Computed values

LaBiSc₂O₆ in P3m1 was studied in PBE, where its volume equals 14 Å^3/atom. Experimentally, VN (Fm-3m) has a volume of 8.79 Å³/atom (diffraction). Within WC, rock-salt vanadium(III) nitride in Fm3̄m is found to have a volume of 9 Å^3/atom.